{"formula": "ZnSc2S4 thiospinel", "xc": "r2SCAN", "theoretical energy band gap [eV]": 0.93, "measured": "optical gap 2.1 eV (at 300 K, by optical measurement)"}